Simulation summary

compound	symmetry	case	functional	remark	result	experiment
tetragonal VBa2P4	I-42d, no. 122	-	DFT-r2SCAN	-	average volume per atom 27.2 Å³ per atom	-
tetragonal AlMnPt2	I4/mmm, no. 139	-	DFT-r2SCAN	-	calculated band gap 0.00 eV	-
Ir4O	Pm-3m	-	DFT-r2SCAN	-	largest site-resolved magnetic moment 0.52 μB; saturation magnetization 0.43 T; absolute value of the spin polarization at EF 11 %; E(lowest non-FM order) − E(FM) 19 meV per magnetic atom	-
KBa2Mn2As3	Cmcm	-	DFT-r2SCAN	-	modulus of rigidity (G) 20 GPa; Young's modulus E 51 GPa	-
tetragonal ZnHgK2H4	I-42m, no. 121	-	GW (G0W0@HSE06)	-	calculated band gap 5.13 eV	-
monoclinic TiAlS3	C2/m, no. 12	-	r2SCAN+rVV10	-	largest site-resolved magnetic moment 0.86 μB; saturation magnetization 0.00 T; E(lowest non-FM order) − E(FM) -27 meV per magnetic atom	-
orthorhombic GaMnO3	Pnma, no. 62	-	DFT-r2SCAN	the magnetic order is undecided	largest site-resolved magnetic moment 3.37 μB; saturation magnetization 0.90 T; E(lowest non-FM order) − E(FM) 0.0 meV per magnetic atom	-
BaLaMnF7	P21/c	-	r2SCAN+U	-	calculated minimum direct energy gap 4.81 eV	-
Hg2CuTi-type GaMnTi2	-	double counting: fixed, bands: pbesol, kelvin: 300	PBEsol+DMFT at 300 K with a fixed double counting	-	DMFT magnetic-ion character of the band-edge states (lesser of the two edge values, 0 if there is no gap or a broad band defines it) 0.00 %	-
orthorhombic Pt3Mo2	Immm, no. 71	-	DFT-r2SCAN	-	formation energy per atom -0.32 eV atom⁻¹	-
trigonal ZrMg2O3	P-3m1, no. 164	-	DFT-r2SCAN	-	magnetic moment 0.00 μ_B/atom	-
rhombohedral Ni2O3H2	R-3m, no. 166	-	the RPA on the spins' coupling (on r2SCAN+U's orbitals)	-	energy of antiparallel relative to parallel spins in the random phase approximation -53 meV per magnetic atom	-
triclinic NbRuO5	P-1, no. 2	-	HSE06+D3	-	calculated minimum direct energy gap 2.02 eV; D_calc 5.82 g/cm^3	-
(001)-oriented tetragonal FeLiAs surface	P4/nmm, no. 129	-	DFT-r2SCAN	-	work function 2.92 eV	-
BaCaSn2Sb4	Pm	-	DFT-r2SCAN	-	average volume per atom 33.9 Å³ per atom	-
hexagonal Ti2CS	P6_3/mmc, no. 194	-	DFT-r2SCAN	-	average volume per atom 12.5 Å³ per atom	volume = 12.49 Å³/atom (diffraction)